Relaxed structures from a DFT study of interstitial N in Al2O3 (R-3c)

They can include metastable forms and reference structures, such as a clean host or a free molecule. Learned potentials proposed many of the starting structures, and made any amorphous part.

A periodic cell (Al32NO48, charge -2, net moment 1 μB), relaxed in DD-RSH-CAM with forces of up to 0.26 eV/Å left:
81
Lattice="-4.7595 -8.2436 0 -9.5189 0 0 -4.7595 -2.7479 -8.6638" pbc="T T T"
Al -11.956 -4.127 -8.454
Al -14.379 -8.251 -8.416
Al -9.55 -8.294 -8.431
Al -7.203 -4.128 -8.437
O -13.38 -9.651 -7.552
O -8.626 -9.658 -7.603
O -16.003 -8.359 -7.562
O -8.852 -6.773 -7.601
O -11.05 -5.529 -7.612
O -6.31 -5.48 -7.573
O -8.865 -4.263 -7.597
O -13.6 -4.226 -7.602
O -11.218 -2.668 -7.577
O -6.461 -2.662 -7.599
O -11.1 -8.418 -7.467
O -13.717 -6.686 -7.438
Al -11.982 -6.919 -6.794
Al -9.565 -2.769 -6.756
Al -4.81 -2.764 -6.763
Al -7.203 -6.885 -6.734
Al -11.937 -9.651 -6.295
Al -16.712 -9.641 -6.3
Al -9.592 -5.527 -6.28
Al -14.353 -5.504 -6.219
O -7.933 -8.178 -5.468
O -5.53 -3.998 -5.457
O -15.059 -9.76 -5.427
O -10.293 -9.781 -5.417
O -12.696 -8.157 -5.438
O -15.287 -6.912 -5.419
O -10.532 -6.884 -5.449
O -12.693 -5.614 -5.398
O -7.936 -5.626 -5.438
O -10.301 -4.033 -5.433
O -12.864 -2.768 -5.43
O -8.109 -2.781 -5.419
Al -14.342 -8.266 -4.586
Al -9.587 -8.288 -4.627
Al -11.952 -4.138 -4.58
Al -7.17 -4.146 -4.57
Al -11.951 -6.894 -4.126
Al -7.2 -6.874 -4.082
Al -9.563 -2.778 -4.103
Al -4.814 -2.773 -4.102
O -8.922 -7.093 -3.454
O -6.302 -5.367 -3.459
O -11.064 -8.303 -3.303
O -6.277 -8.261 -3.252
O -13.595 -7.012 -3.263
O -11.228 -5.384 -3.295
O -8.648 -4.148 -3.264
O -3.864 -4.124 -3.263
O -11.212 -2.871 -3.267
O -6.47 -2.885 -3.26
O -8.858 -1.28 -3.27
O -4.085 -1.315 -3.257
Al -9.571 -5.631 -2.474
Al -4.798 -5.5 -2.441
Al -7.197 -1.406 -2.425
Al -2.442 -1.403 -2.408
Al -14.326 -8.261 -1.93
Al -9.585 -8.257 -1.929
O -7.817 -6.014 -1.884
Al -11.91 -4.15 -1.932
Al -7.244 -4.189 -1.867
O -12.675 -8.373 -1.105
O -7.909 -8.445 -1.088
O -5.503 -6.78 -1.081
N -10.224 -6.739 -1.099
O -12.875 -5.5 -1.103
O -5.528 -4.27 -1.118
O -10.289 -4.188 -1.081
O -3.155 -2.678 -1.096
O -7.936 -2.602 -1.108
O -10.49 -1.388 -1.093
O -5.742 -1.426 -1.103
O -7.953 -5.006 -0.354
Al -11.884 -6.88 -0.314
Al -7.238 -6.842 -0.331
Al -4.812 -2.786 -0.27
Al -9.577 -2.75 -0.216

A periodic cell (Al32NO48, charge +1, net moment 2 μB), relaxed in DD-RSH-CAM with forces of up to 0.24 eV/Å left:
81
Lattice="-4.7595 -8.2436 0 -9.5189 0 0 -4.7595 -2.7479 -8.6638" pbc="T T T"
Al -14.464 -7.99 -8.59
Al -9.533 -8.257 -8.429
Al -11.906 -4.13 -8.438
Al -7.169 -4.14 -8.424
N -13.432 -10.041 -7.786
O -8.616 -9.629 -7.591
O -11.247 -8.42 -7.587
O -16.022 -8.314 -7.649
O -8.83 -6.797 -7.577
O -13.587 -6.664 -7.642
O -11.001 -5.524 -7.588
O -6.24 -5.49 -7.593
O -8.817 -4.324 -7.56
O -13.561 -4.214 -7.608
O -11.196 -2.658 -7.561
O -6.418 -2.637 -7.578
O -13.746 -8.99 -7.265
Al -11.947 -6.879 -6.759
Al -4.747 -2.772 -6.751
Al -7.168 -6.872 -6.747
Al -9.654 -2.999 -6.623
Al -16.684 -9.638 -6.258
Al -9.535 -5.607 -6.259
Al -14.304 -5.501 -6.277
Al -11.782 -9.651 -6.147
O -15.043 -9.804 -5.394
O -10.199 -9.753 -5.388
O -12.605 -8.168 -5.386
O -7.87 -8.152 -5.42
O -15.205 -6.901 -5.448
O -10.461 -6.927 -5.421
O -12.653 -5.643 -5.434
O -7.877 -5.643 -5.418
O -10.27 -4.116 -5.38
O -5.506 -4.021 -5.429
O -12.834 -2.783 -5.426
O -8.087 -2.759 -5.435
Al -14.29 -8.27 -4.582
Al -11.935 -4.163 -4.577
Al -7.149 -4.147 -4.581
Al -9.5 -8.256 -4.55
Al -11.91 -6.898 -4.098
Al -7.133 -6.888 -4.112
Al -4.762 -2.763 -4.089
Al -9.544 -2.75 -4.042
O -6.215 -8.255 -3.268
O -13.561 -6.999 -3.265
O -8.794 -6.995 -3.261
O -11.195 -5.4 -3.266
O -6.425 -5.398 -3.256
O -8.602 -4.131 -3.266
O -3.854 -4.136 -3.261
O -11.202 -2.873 -3.259
O -6.422 -2.87 -3.262
O -8.796 -1.271 -3.253
O -4.038 -1.271 -3.25
O -10.97 -8.251 -3.238
Al -9.533 -5.513 -2.483
Al -4.766 -5.507 -2.425
Al -7.135 -1.381 -2.409
Al -2.391 -1.377 -2.422
Al -14.266 -8.253 -1.958
Al -11.946 -4.109 -1.953
Al -9.534 -8.245 -1.924
Al -7.155 -4.124 -1.935
O -10.28 -4.134 -1.165
O -12.628 -8.358 -1.094
O -7.855 -8.367 -1.123
O -5.466 -6.764 -1.116
O -10.271 -6.711 -1.091
O -12.849 -5.495 -1.105
O -8.103 -5.494 -1.082
O -5.515 -4.256 -1.081
O -7.872 -2.621 -1.11
O -3.134 -2.639 -1.086
O -5.687 -1.372 -1.071
O -10.461 -1.346 -1.101
Al -7.065 -6.884 -0.357
Al -11.933 -6.865 -0.257
Al -9.518 -2.649 -0.263
Al -4.782 -2.77 -0.243

A periodic cell (Al32NO48, charge +3), relaxed in HSE06 with forces of up to 0.11 eV/Å left:
81
Lattice="-4.7595 -8.2436 0 -9.5189 0 0 -4.7595 -2.7479 -8.6638" pbc="T T T"
Al -9.506 -8.265 -8.415
Al -14.25 -8.203 -8.415
Al -7.173 -4.099 -8.415
Al -11.897 -4.108 -7.994
O -13.353 -9.598 -7.588
O -8.593 -9.643 -7.571
O -15.908 -8.329 -7.563
O -11.164 -8.345 -7.587
O -8.787 -6.765 -7.563
O -13.515 -6.722 -7.572
O -6.235 -5.472 -7.564
O -8.822 -4.201 -7.571
O -6.413 -2.623 -7.588
O -10.945 -5.505 -7.519
O -13.583 -4.233 -7.519
O -11.163 -2.583 -7.52
Al -11.867 -6.88 -6.708
Al -7.137 -6.856 -6.733
Al -9.51 -2.697 -6.709
Al -4.793 -2.747 -6.707
Al -11.897 -9.604 -6.407
Al -16.666 -9.59 -6.208
Al -14.283 -5.498 -6.208
Al -9.5 -5.481 -6.208
O -15.015 -9.728 -5.416
O -7.87 -8.115 -5.408
O -15.2 -6.862 -5.408
O -10.443 -6.843 -5.416
O -12.617 -5.612 -5.396
O -7.86 -5.594 -5.408
O -10.236 -3.983 -5.396
O -5.472 -4.001 -5.416
O -12.836 -2.733 -5.396
O -10.35 -9.695 -5.321
O -12.592 -8.224 -5.32
O -7.987 -2.655 -5.32
Al -14.334 -8.236 -4.589
Al -9.493 -8.178 -4.588
Al -7.103 -4.156 -4.588
Al -11.896 -4.109 -4.532
Al -7.137 -6.856 -4.073
Al -11.888 -6.773 -4.064
Al -9.592 -2.768 -4.064
Al -4.689 -2.782 -4.064
Al -7.137 -1.361 -3.751
O -10.946 -8.155 -3.305
O -6.357 -2.908 -3.305
O -8.869 -1.259 -3.304
O -6.242 -8.238 -3.245
O -13.527 -7.007 -3.223
O -8.781 -6.94 -3.243
O -6.388 -5.39 -3.244
O -11.144 -5.337 -3.226
O -8.569 -4.071 -3.222
O -3.818 -4.145 -3.226
O -11.206 -2.841 -3.226
O -4.073 -1.244 -3.222
Al -4.735 -5.519 -2.397
Al -9.496 -5.446 -2.396
Al -2.419 -1.362 -2.396
Al -14.326 -8.265 -1.98
Al -9.524 -8.171 -1.98
Al -7.082 -4.134 -1.981
Al -11.897 -4.109 -1.891
N -7.137 -1.363 -1.604
O -7.905 -8.349 -1.085
O -5.462 -6.778 -1.084
O -10.248 -6.743 -1.076
O -12.804 -5.517 -1.06
O -8.044 -5.446 -1.083
O -10.223 -4.192 -1.06
O -5.482 -4.223 -1.076
O -3.144 -2.619 -1.061
O -10.44 -1.364 -1.076
O -12.6 -8.535 -1.002
O -7.713 -2.507 -1.003
O -5.854 -1.289 -1.003
Al -7.137 -6.857 -0.313
Al -11.833 -6.79 -0.168
Al -4.734 -2.823 -0.169
Al -9.606 -2.713 -0.168

A periodic cell (Al32NO48, charge +2, atomic moments summing to 0.8 μB), relaxed in HSE06 with forces of up to 0.17 eV/Å left:
81
Lattice="-4.7595 -8.2436 0 -9.5189 0 0 -4.7595 -2.7479 -8.6638" pbc="T T T"
Al -11.848 -4.137 -8.459
Al -14.288 -8.258 -8.45
Al -9.56 -8.203 -8.371
Al -7.162 -4.199 -8.401
O -8.662 -9.713 -7.662
O -13.578 -4.158 -7.69
O -6.293 -2.682 -7.691
O -13.347 -9.633 -7.596
O -15.947 -8.394 -7.615
O -13.557 -6.757 -7.596
O -8.791 -6.772 -7.578
O -10.983 -5.504 -7.589
O -6.212 -5.542 -7.565
O -8.797 -4.265 -7.608
O -11.161 -2.654 -7.599
O -11.192 -8.361 -7.538
Al -11.899 -6.863 -6.773
Al -7.142 -6.916 -6.769
Al -9.51 -2.788 -6.776
Al -4.75 -2.793 -6.601
Al -16.654 -9.678 -6.294
Al -11.872 -9.622 -6.262
Al -14.308 -5.551 -6.254
Al -9.509 -5.514 -6.266
O -15.023 -9.804 -5.49
O -12.589 -8.115 -5.459
O -8.019 -2.811 -5.536
O -10.24 -9.764 -5.406
O -7.849 -8.184 -5.435
O -15.195 -6.947 -5.449
O -10.411 -6.891 -5.429
O -12.645 -5.639 -5.413
O -7.847 -5.629 -5.439
O -5.471 -4.056 -5.413
O -10.247 -4.05 -5.422
O -12.816 -2.777 -5.413
Al -14.217 -8.389 -4.802
Al -9.486 -8.274 -4.581
Al -11.9 -4.15 -4.577
Al -7.134 -4.12 -4.593
Al -11.804 -6.9 -4.166
Al -7.156 -6.815 -4.164
Al -9.521 -2.818 -4.128
Al -4.755 -2.766 -4.027
O -8.688 -1.352 -3.528
O -10.981 -8.255 -3.266
O -6.134 -8.245 -3.302
O -13.77 -7.017 -3.291
O -8.761 -7.011 -3.275
O -11.192 -5.429 -3.263
O -8.597 -4.159 -3.282
O -11.163 -2.88 -3.254
O -6.414 -2.882 -3.261
O -6.413 -5.407 -3.245
O -3.841 -4.154 -3.241
O -3.993 -1.277 -3.25
N -14.487 -7.967 -2.603
Al -7.22 -1.372 -2.47
Al -9.514 -5.529 -2.436
Al -2.373 -1.449 -2.352
Al -4.817 -5.423 -2.331
Al -9.51 -8.279 -1.939
Al -11.908 -4.167 -1.933
Al -7.171 -4.104 -1.945
O -12.582 -8.353 -1.055
O -7.837 -8.375 -1.104
O -10.219 -6.783 -1.109
O -12.849 -5.532 -1.103
O -8.084 -5.478 -1.094
O -10.267 -4.28 -1.1
O -5.517 -4.206 -1.079
O -3.118 -2.68 -1.085
O -7.902 -2.626 -1.121
O -5.683 -1.391 -1.11
O -10.482 -1.467 -1.028
O -5.563 -6.635 -0.942
Al -14.309 -8.238 -0.612
Al -11.84 -6.861 -0.275
Al -9.522 -2.837 -0.257
Al -4.772 -2.745 -0.265
Al -7.229 -6.837 -0.239

A periodic cell (Al32NO48, charge +1, atomic moments summing to 1.6 μB), relaxed in HSE06 with forces of up to 0.19 eV/Å left:
81
Lattice="-4.7595 -8.2436 0 -9.5189 0 0 -4.7595 -2.7479 -8.6638" pbc="T T T"
Al -14.468 -8 -8.59
Al -9.534 -8.256 -8.428
Al -11.906 -4.133 -8.438
Al -7.169 -4.136 -8.424
N -13.426 -10.048 -7.791
O -8.622 -9.629 -7.589
O -11.244 -8.414 -7.589
O -16.025 -8.317 -7.648
O -8.826 -6.796 -7.58
O -13.579 -6.669 -7.645
O -11.002 -5.52 -7.585
O -6.241 -5.492 -7.597
O -8.814 -4.321 -7.562
O -13.559 -4.215 -7.605
O -11.199 -2.657 -7.566
O -6.413 -2.64 -7.581
O -13.746 -8.978 -7.235
Al -11.943 -6.881 -6.758
Al -7.165 -6.87 -6.747
Al -4.746 -2.772 -6.749
Al -9.659 -2.993 -6.629
Al -16.687 -9.628 -6.26
Al -9.533 -5.603 -6.256
Al -14.303 -5.501 -6.277
Al -11.789 -9.651 -6.156
O -15.047 -9.802 -5.397
O -10.2 -9.75 -5.393
O -12.6 -8.167 -5.378
O -7.873 -8.148 -5.418
O -15.2 -6.903 -5.448
O -10.459 -6.926 -5.421
O -12.652 -5.64 -5.433
O -7.876 -5.637 -5.419
O -10.269 -4.118 -5.374
O -5.505 -4.022 -5.428
O -12.828 -2.779 -5.425
O -8.087 -2.758 -5.438
Al -14.289 -8.272 -4.584
Al -9.503 -8.255 -4.552
Al -11.936 -4.16 -4.578
Al -7.148 -4.144 -4.583
Al -11.909 -6.897 -4.093
Al -7.133 -6.888 -4.108
Al -4.761 -2.761 -4.088
Al -9.542 -2.752 -4.046
O -6.218 -8.256 -3.268
O -13.561 -6.996 -3.266
O -8.789 -6.993 -3.258
O -11.196 -5.402 -3.26
O -6.425 -5.399 -3.255
O -8.603 -4.132 -3.266
O -3.858 -4.136 -3.261
O -11.202 -2.871 -3.264
O -6.42 -2.868 -3.263
O -8.794 -1.274 -3.254
O -10.971 -8.251 -3.237
O -4.038 -1.272 -3.248
Al -9.533 -5.512 -2.483
Al -4.767 -5.509 -2.429
Al -7.135 -1.382 -2.412
Al -2.39 -1.38 -2.425
Al -14.269 -8.253 -1.957
Al -11.947 -4.112 -1.953
Al -9.535 -8.244 -1.92
Al -7.156 -4.124 -1.933
O -10.278 -4.133 -1.172
O -12.631 -8.36 -1.096
O -7.861 -8.366 -1.119
O -5.465 -6.766 -1.115
O -10.273 -6.716 -1.088
O -12.845 -5.495 -1.107
O -8.104 -5.497 -1.077
O -5.517 -4.256 -1.082
O -7.874 -2.626 -1.109
O -3.134 -2.64 -1.087
O -5.684 -1.375 -1.073
O -10.462 -1.347 -1.1
Al -7.068 -6.882 -0.357
Al -11.938 -6.872 -0.258
Al -9.52 -2.656 -0.266
Al -4.782 -2.772 -0.246

A periodic cell (Al32NO48, atomic moments summing to 0.8 μB), relaxed in HSE06 with forces of up to 0.49 eV/Å left:
81
Lattice="-4.7595 -8.2436 0 -9.5189 0 0 -4.7595 -2.7479 -8.6638" pbc="T T T"
Al -9.507 -8.271 -8.409
Al -14.256 -8.247 -8.425
Al -11.871 -4.14 -8.393
Al -7.131 -4.144 -8.399
O -11.163 -2.574 -7.675
O -13.338 -9.62 -7.578
O -8.596 -9.631 -7.568
O -15.899 -8.368 -7.58
O -11.155 -8.385 -7.57
O -13.531 -6.769 -7.571
O -8.729 -6.802 -7.581
O -10.941 -5.582 -7.621
O -6.188 -5.511 -7.572
O -6.407 -2.658 -7.566
O -8.792 -4.254 -7.545
O -13.52 -4.241 -7.545
Al -9.524 -2.709 -6.794
Al -11.884 -6.895 -6.733
Al -7.065 -6.913 -6.728
Al -4.765 -2.756 -6.718
Al -9.401 -5.659 -6.278
Al -16.66 -9.646 -6.247
Al -11.897 -9.634 -6.239
Al -14.268 -5.517 -6.236
O -10.874 -3.868 -5.863
O -14.99 -9.778 -5.402
O -10.277 -9.734 -5.39
O -12.62 -8.159 -5.402
O -7.849 -8.164 -5.401
O -15.158 -6.921 -5.409
O -10.433 -6.931 -5.424
O -7.754 -5.683 -5.418
O -12.652 -5.65 -5.37
O -5.488 -4.031 -5.397
O -8.054 -2.774 -5.404
O -12.917 -2.699 -5.371
N -9.851 -4.322 -5.053
Al -14.259 -8.28 -4.565
Al -9.506 -8.267 -4.559
Al -7.122 -4.157 -4.552
Al -12.069 -4.105 -4.51
Al -11.893 -6.888 -4.08
Al -7.107 -6.899 -4.08
Al -4.803 -2.724 -4.069
Al -9.468 -2.763 -3.98
O -8.773 -6.985 -3.251
O -6.202 -8.273 -3.235
O -10.966 -8.25 -3.229
O -13.539 -7.004 -3.229
O -11.183 -5.386 -3.234
O -6.384 -5.413 -3.234
O -3.87 -4.113 -3.214
O -11.183 -2.875 -3.24
O -6.405 -2.863 -3.219
O -8.772 -1.271 -3.22
O -4.031 -1.262 -3.221
O -8.513 -4.131 -3.143
Al -9.501 -5.508 -2.397
Al -4.752 -5.524 -2.392
Al -7.121 -1.378 -2.373
Al -2.377 -1.385 -2.389
Al -14.267 -8.259 -1.907
Al -9.509 -8.247 -1.914
Al -11.883 -4.133 -1.89
Al -7.115 -4.138 -1.883
O -12.622 -8.37 -1.08
O -7.859 -8.372 -1.065
O -10.229 -6.753 -1.097
O -5.475 -6.781 -1.068
O -12.809 -5.511 -1.078
O -8.038 -5.517 -1.053
O -5.464 -4.265 -1.07
O -10.229 -4.236 -1.073
O -3.099 -2.65 -1.059
O -10.43 -1.392 -1.068
O -5.662 -1.383 -1.068
O -7.846 -2.639 -1.049
Al -11.887 -6.877 -0.255
Al -7.12 -6.888 -0.227
Al -9.495 -2.753 -0.219
Al -4.757 -2.769 -0.24

A periodic cell (Al32NO48, charge -1), relaxed in HSE06 with forces of up to 0.28 eV/Å left:
81
Lattice="-4.7595 -8.2436 0 -9.5189 0 0 -4.7595 -2.7479 -8.6638" pbc="T T T"
Al -9.51 -8.26 -8.399
Al -14.266 -8.245 -8.418
Al -11.845 -4.123 -8.359
Al -7.126 -4.147 -8.394
O -11.17 -2.494 -7.769
O -13.337 -9.62 -7.579
O -8.61 -9.623 -7.563
O -11.158 -8.392 -7.568
O -15.911 -8.329 -7.582
O -13.528 -6.77 -7.56
O -8.755 -6.786 -7.553
O -10.95 -5.611 -7.631
O -6.183 -5.504 -7.559
O -8.773 -4.258 -7.555
O -6.399 -2.659 -7.565
O -13.511 -4.237 -7.544
Al -9.529 -2.722 -6.799
Al -11.877 -6.905 -6.72
Al -7.094 -6.894 -6.718
Al -4.754 -2.754 -6.707
Al -16.643 -9.652 -6.27
Al -11.892 -9.641 -6.234
Al -9.46 -5.584 -6.206
Al -14.253 -5.517 -6.225
O -10.846 -3.744 -6.112
O -10.266 -9.751 -5.387
O -14.989 -9.743 -5.409
O -12.62 -8.163 -5.399
O -7.844 -8.168 -5.397
O -10.436 -6.968 -5.412
O -15.159 -6.907 -5.396
O -12.613 -5.65 -5.378
O -7.778 -5.672 -5.403
O -5.484 -4.038 -5.394
O -8.042 -2.763 -5.413
O -12.89 -2.707 -5.363
N -10.057 -4.33 -5.001
Al -14.257 -8.282 -4.562
Al -9.5 -8.286 -4.558
Al -11.892 -4.127 -4.577
Al -7.14 -4.147 -4.559
Al -11.88 -6.89 -4.059
Al -7.11 -6.897 -4.079
Al -4.76 -2.763 -4.067
Al -9.494 -2.798 -4.038
O -10.964 -8.273 -3.221
O -6.208 -8.27 -3.225
O -13.548 -7.011 -3.234
O -8.771 -6.997 -3.246
O -6.383 -5.413 -3.232
O -8.525 -4.143 -3.159
O -3.83 -4.139 -3.238
O -11.181 -2.858 -3.203
O -6.392 -2.873 -3.221
O -8.784 -1.294 -3.232
O -4.03 -1.273 -3.215
O -11.22 -5.473 -3.097
Al -9.509 -5.517 -2.396
Al -4.743 -5.516 -2.397
Al -7.134 -1.393 -2.371
Al -2.379 -1.391 -2.379
Al -14.275 -8.265 -1.914
Al -9.513 -8.255 -1.908
Al -11.882 -4.14 -1.91
Al -7.116 -4.139 -1.891
O -12.632 -8.366 -1.105
O -7.858 -8.374 -1.063
O -10.208 -6.751 -1.09
O -5.481 -6.782 -1.07
O -12.834 -5.497 -1.055
O -8.034 -5.513 -1.052
O -5.465 -4.263 -1.075
O -10.224 -4.23 -1.059
O -3.099 -2.658 -1.051
O -7.846 -2.641 -1.053
O -10.429 -1.387 -1.053
O -5.661 -1.391 -1.056
Al -11.897 -6.858 -0.293
Al -7.123 -6.888 -0.223
Al -9.488 -2.751 -0.214
Al -4.749 -2.777 -0.212

A periodic cell (Al32NO48, charge -2, atomic moments summing to 0.9 μB), relaxed in HSE06:
81
Lattice="-4.7595 -8.2436 0 -9.5189 0 0 -4.7595 -2.7479 -8.6638" pbc="T T T"
Al -11.955 -4.129 -8.453
Al -14.377 -8.256 -8.42
Al -9.548 -8.292 -8.432
Al -7.203 -4.129 -8.435
O -13.384 -9.65 -7.553
O -8.623 -9.658 -7.607
O -16.001 -8.357 -7.564
O -8.85 -6.774 -7.602
O -11.053 -5.53 -7.613
O -6.31 -5.481 -7.572
O -8.864 -4.262 -7.597
O -13.598 -4.228 -7.6
O -11.218 -2.671 -7.578
O -6.461 -2.662 -7.601
O -11.091 -8.422 -7.462
O -13.726 -6.694 -7.435
Al -11.985 -6.923 -6.802
Al -9.566 -2.769 -6.759
Al -4.809 -2.762 -6.768
Al -7.204 -6.884 -6.735
Al -11.939 -9.652 -6.291
Al -16.711 -9.64 -6.298
Al -9.594 -5.527 -6.279
Al -14.356 -5.499 -6.213
O -7.934 -8.178 -5.464
O -10.532 -6.885 -5.452
O -5.536 -3.994 -5.457
O -15.061 -9.758 -5.427
O -10.297 -9.784 -5.416
O -12.697 -8.159 -5.438
O -15.287 -6.911 -5.418
O -12.693 -5.614 -5.402
O -7.939 -5.623 -5.437
O -10.302 -4.034 -5.434
O -12.864 -2.767 -5.43
O -8.109 -2.78 -5.42
Al -14.343 -8.265 -4.588
Al -9.591 -8.291 -4.633
Al -11.953 -4.138 -4.583
Al -7.175 -4.144 -4.571
Al -11.95 -6.894 -4.124
Al -7.202 -6.872 -4.075
Al -9.564 -2.778 -4.1
Al -4.814 -2.774 -4.096
O -8.929 -7.089 -3.457
O -6.293 -5.365 -3.463
O -11.064 -8.302 -3.303
O -6.279 -8.262 -3.252
O -13.593 -7.011 -3.263
O -11.225 -5.386 -3.295
O -8.654 -4.15 -3.261
O -3.866 -4.125 -3.261
O -11.213 -2.869 -3.267
O -6.47 -2.885 -3.258
O -8.857 -1.281 -3.27
O -4.086 -1.312 -3.256
Al -9.572 -5.629 -2.467
Al -4.797 -5.503 -2.44
Al -7.197 -1.405 -2.427
Al -2.442 -1.402 -2.409
Al -14.326 -8.261 -1.928
Al -9.585 -8.25 -1.925
O -7.808 -6.023 -1.898
Al -11.909 -4.151 -1.93
Al -7.242 -4.191 -1.868
O -12.676 -8.37 -1.105
O -7.911 -8.442 -1.085
O -5.502 -6.783 -1.078
N -10.223 -6.741 -1.096
O -12.87 -5.502 -1.103
O -5.527 -4.267 -1.12
O -10.287 -4.187 -1.084
O -3.155 -2.68 -1.096
O -7.937 -2.603 -1.112
O -10.488 -1.389 -1.092
O -5.738 -1.423 -1.105
Al -11.879 -6.88 -0.318
Al -7.239 -6.838 -0.33
O -7.942 -4.998 -0.344
Al -4.812 -2.785 -0.273
Al -9.575 -2.752 -0.218

A periodic cell (Al32NO48, charge -3), relaxed in HSE06:
81
Lattice="-4.7595 -8.2436 0 -9.5189 0 0 -4.7595 -2.7479 -8.6638" pbc="T T T"
Al -11.958 -4.13 -8.458
Al -9.514 -8.302 -8.425
Al -14.351 -8.232 -8.407
Al -7.213 -4.114 -8.425
O -13.383 -9.663 -7.555
O -8.6 -9.682 -7.627
O -15.993 -8.357 -7.559
O -8.837 -6.767 -7.592
O -11.067 -5.542 -7.631
O -8.877 -4.264 -7.595
O -13.597 -4.213 -7.608
O -11.206 -2.677 -7.585
O -6.46 -2.674 -7.602
O -6.354 -5.462 -7.546
O -10.982 -8.475 -7.41
O -13.819 -6.652 -7.415
Al -12.044 -7.027 -7.061
Al -9.565 -2.771 -6.755
Al -4.812 -2.762 -6.772
Al -7.209 -6.891 -6.655
Al -11.928 -9.666 -6.315
Al -16.715 -9.642 -6.3
Al -9.617 -5.546 -6.267
Al -14.376 -5.503 -6.163
O -12.726 -8.162 -5.494
O -7.97 -8.211 -5.499
O -10.554 -6.887 -5.472
O -5.536 -3.975 -5.466
O -15.069 -9.76 -5.423
O -10.3 -9.805 -5.407
O -15.315 -6.905 -5.386
O -12.728 -5.583 -5.372
O -7.964 -5.616 -5.376
O -10.309 -4.033 -5.435
O -12.858 -2.768 -5.43
O -8.112 -2.779 -5.418
Al -9.609 -8.293 -4.689
Al -14.367 -8.249 -4.598
Al -11.957 -4.139 -4.581
Al -7.164 -4.125 -4.553
Al -11.958 -6.895 -4.206
Al -9.564 -2.775 -4.103
Al -4.816 -2.775 -4.091
Al -7.245 -6.765 -3.817
O -9.02 -7.141 -3.482
O -6.181 -5.299 -3.501
O -11.107 -8.319 -3.321
O -13.582 -7.017 -3.27
O -11.221 -5.387 -3.297
O -8.656 -4.139 -3.254
O -11.2 -2.863 -3.259
O -6.471 -2.874 -3.256
O -8.869 -1.28 -3.271
O -6.289 -8.254 -3.234
O -3.838 -4.1 -3.243
O -4.087 -1.328 -3.247
Al -9.557 -5.652 -2.499
Al -4.753 -5.489 -2.442
Al -7.208 -1.42 -2.435
Al -2.447 -1.402 -2.405
O -7.739 -6.048 -2.076
Al -9.608 -8.257 -1.967
Al -14.318 -8.259 -1.933
Al -11.882 -4.146 -1.93
Al -7.261 -4.248 -1.78
O -12.664 -8.372 -1.11
O -7.923 -8.437 -1.097
O -5.486 -6.774 -1.092
N -10.189 -6.731 -1.096
O -12.842 -5.502 -1.102
O -5.501 -4.269 -1.11
O -10.262 -4.186 -1.074
O -3.146 -2.675 -1.089
O -7.951 -2.613 -1.099
O -10.488 -1.381 -1.087
O -5.739 -1.424 -1.108
Al -7.274 -6.785 -0.442
Al -11.849 -6.88 -0.31
Al -4.805 -2.784 -0.266
O -7.829 -5.002 -0.186
Al -9.6 -2.735 -0.181

A periodic cell (Al32NO48, charge +1), relaxed in HSE06 with forces of up to 0.10 eV/Å left:
81
Lattice="-4.7595 -8.2436 0 -9.5189 0 0 -4.7595 -2.7479 -8.6638" pbc="T T T"
Al -14.404 -7.975 -8.594
Al -9.546 -8.269 -8.431
Al -11.903 -4.126 -8.437
Al -7.185 -4.147 -8.433
N -13.422 -10.036 -7.798
O -15.989 -8.317 -7.654
O -8.617 -9.63 -7.587
O -11.252 -8.411 -7.582
O -8.826 -6.812 -7.58
O -13.572 -6.635 -7.646
O -11.004 -5.52 -7.589
O -6.242 -5.487 -7.598
O -8.814 -4.346 -7.564
O -13.567 -4.193 -7.608
O -11.182 -2.656 -7.564
O -6.484 -2.621 -7.565
O -13.799 -8.996 -7.221
Al -11.943 -6.875 -6.766
Al -7.16 -6.875 -6.752
Al -4.749 -2.763 -6.742
Al -9.613 -2.983 -6.638
Al -16.672 -9.642 -6.252
Al -9.532 -5.605 -6.262
Al -14.302 -5.496 -6.278
Al -11.777 -9.637 -6.121
O -15.198 -6.903 -5.451
O -15.062 -9.823 -5.358
O -10.19 -9.749 -5.393
O -12.623 -8.173 -5.402
O -7.865 -8.153 -5.425
O -10.464 -6.928 -5.422
O -12.649 -5.64 -5.431
O -7.876 -5.642 -5.42
O -10.26 -4.116 -5.386
O -5.508 -4.017 -5.432
O -12.827 -2.785 -5.424
O -8.076 -2.752 -5.425
Al -14.303 -8.283 -4.585
Al -9.494 -8.252 -4.558
Al -11.926 -4.159 -4.579
Al -7.15 -4.147 -4.584
Al -11.914 -6.892 -4.094
Al -7.13 -6.887 -4.113
Al -4.755 -2.768 -4.084
Al -9.547 -2.751 -4.045
O -6.221 -8.253 -3.267
O -13.563 -6.998 -3.266
O -8.789 -6.994 -3.264
O -11.19 -5.407 -3.258
O -6.425 -5.397 -3.259
O -8.602 -4.13 -3.269
O -3.857 -4.144 -3.262
O -11.203 -2.881 -3.254
O -6.417 -2.865 -3.263
O -4.04 -1.274 -3.256
O -10.975 -8.254 -3.248
O -8.797 -1.271 -3.248
Al -9.527 -5.511 -2.485
Al -4.771 -5.513 -2.425
Al -7.14 -1.378 -2.409
Al -2.392 -1.384 -2.429
Al -14.273 -8.246 -1.951
Al -9.533 -8.256 -1.931
Al -11.946 -4.119 -1.949
Al -7.15 -4.112 -1.94
O -10.275 -4.137 -1.166
O -12.627 -8.351 -1.095
O -7.865 -8.388 -1.139
O -5.492 -6.769 -1.105
O -10.245 -6.733 -1.078
O -12.843 -5.504 -1.106
O -8.103 -5.474 -1.087
O -5.517 -4.257 -1.084
O -3.136 -2.651 -1.089
O -7.876 -2.618 -1.11
O -5.685 -1.378 -1.077
O -10.466 -1.341 -1.093
Al -7.124 -6.883 -0.359
Al -11.919 -6.868 -0.253
Al -9.521 -2.643 -0.264
Al -4.783 -2.779 -0.245
